We ran r2SCAN+rVV10 on tetragonal hafnium(IV) silicate [I4₁/amd] (uniaxial [001] strain of +1.5%) and found that its volume is 10.8 Å³/atom. In experiments on unstrained HfSiO4 (I41/amd), the volume is 10.73 Å³/atom (diffraction).
When rhombohedral Ba₄CaTe₅ [R3̄m] is calculated with r2SCAN+D3(BJ), the volume is 40.8 Å³/atom.